DFT results

Task: estimate the r2SCAN meta-GGA result for iridium dioxide (#136).
Answer: ΔH_f -0.95 eV atom⁻¹
As measured, it has a formation enthalpy of -241.5 kJ/mol (298 K).

Q: What does rev-vdW-DF2 give for tungsten hemiboride (#140) (remark: not checked against measurements)?
A: The ΔH_f is -0.26 eV atom⁻¹.
In experiments on W2B (I4/mcm), the formation enthalpy is -87 kJ/mol, or -0.301 eV/atom (single crystal).

Task: estimate the rev-vdW-DF2 result for o-silicon monophosphide (remark: not checked against measurements).
Answer: ΔH_f (from solid Si and black phosphorus) -0.15 eV atom⁻¹

Task: estimate the rev-vdW-DF2 result for α-dicobalt silicide (remark: a lower electronic state may exist).
Answer: ΔH_f -0.44 eV atom⁻¹
In the lab, it shows a formation enthalpy of -0.4249 eV/atom (powder, 298 K, Knudsen effusion mass spectrometry).

Task: estimate the RPBE//rev-vdW-DF2 result for γ′-Ni3Al (Pm-3m).
Answer: ΔH_f -0.42 eV atom⁻¹
Measurements on it find a formation enthalpy of -0.3967 eV/atom (cubic, 298 K).

Q: What does rev-vdW-DF2 give for rock-salt scandium monophosphide (#225) (remark: not checked against measurements)?
A: The ΔH_f (from solid Sc and black phosphorus) is -1.58 eV atom⁻¹.

Task: estimate the r2SCAN+rVV10//rev-vdW-DF2 result for Zr3Al (Pm-3m).
Answer: ΔH_f -0.33 eV atom⁻¹

Task: estimate the optB88-vdW//rev-vdW-DF2 result for CsCl-type ScZn (remark: not checked against measurements).
Answer: ΔH_f -0.41 eV atom⁻¹
When it is measured, the formation enthalpy is -83 kJ/mol (298 K, high-temperature direct synthesis calorimetry).